LiGa3 (Pm-3m)
functional: r²SCAN
incompressibility: 57 GPa

Sn<sub>2</sub>GePb (No. 156), -2% axial strain in the [0001] direction
functional: GGA-PBEsol
computed E<sub>g</sub>: 0.00 eV

CsCl-type ZrCu, +0.5% axial strain in the [110] direction
functional: SevenNet-0 (machine-learned potential)
volume per atom: 17.5 Å^3/atom

NaLiS2 (P63/mmc), +2.25% biaxial strain in the (0001) plane
functional: LDA
volume per atom: 18.7 Å^3/atom

SnPbSSe (No. 123)
functional: GGA-PBE
frequency of the lowest Γ-point optical mode (negative values denote imaginary frequencies): -114.0 cm⁻¹

Ti<sub>2</sub>YLaO<sub>6</sub> (No. 156), using the LaYSc<sub>2</sub>O<sub>6</sub> cell parameters
functional: GGA-PBEsol
maximum site-projected spin moment: 0.902 μB

TlI, isolated sheet, +3% in-plane biaxial strain
functional: r²SCAN
average nearest-neighbor distance: 3.257 Å
distance between the outermost atomic planes: 3.363 Å
minimum first-shell distance around Tl: 3.257 Å
longest Tl bond length in the first coordination shell: 3.616 Å

MnLi<sub>2</sub>F<sub>6</sub> (No. 164), biaxial ε<sub>∥</sub> = -1%, (0001) plane
functional: GGA-PBEsol
maximum site-projected spin moment: 2.717 μB
strain-induced change in total energy: 1.204 meV/atom
average in-plane stress (tensile positive): -1.169 GPa

quartz-type GeO<sub>2</sub>, (11-20) plane strained biaxially by +1.5%, remaining dimensions unchanged
functional: PBE0@PBE
computed E<sub>g</sub>: 5.75 eV
experiment: unstrained GeO2 (hexagonal, quartz type, P3121): band gap 6.6 eV

HfNbO₄ (P4̄m2)
functional: MACE-MPA-0 (machine-learned potential)
volume per atom: 11.1 Å^3/atom

rock salt HfC (No. 225), biaxial ε<sub>∥</sub> = +1%, (001) plane
functional: PET-OMAD-S (machine-learned potential)
frequency of the lowest Γ-point optical mode (negative values denote imaginary frequencies): 364.6 cm⁻¹

ZrOs2 (P63/mmc), -2.4% biaxial strain in the (0001) plane
functional: GGA-PBEsol
DOS within ~0.4 eV of E<sub>F</sub>: 0.811 states/eV per atom
strain-induced change in total energy: 31.70 meV/atom
average in-plane stress (tensile positive): -13.26 GPa

SnO<sub>2</sub> (No. 227), using the TiO<sub>2</sub> cell parameters
functional: LDA
average nearest-neighbor distance: 1.795 Å
average of the 4 shortest interatomic distances from the Sn site: 1.795 Å

4H-SiC, biaxial ε<sub>∥</sub> = -0.5%, (0001) plane
functional: GGA-PBEsol
remark: without LO-TO splitting
highest optical phonon frequency at Γ: 911 cm⁻¹
experiment: unstrained SiC (3-layer polytype, F-43m): highest zone-centre phonon 795 cm⁻¹ (Raman)

ZrTaSi<sub>2</sub> (No. 26)
functional: MACE-MPA-0 (machine-learned potential)
volume per atom: 16.5 Å^3/atom

MoW (No. 65), biaxial ε<sub>∥</sub> = +0.75%, (010) plane
functional: EAM (force field)
strain-induced change in total energy: 2.795 meV/atom
average in-plane stress (tensile positive): 3.712 GPa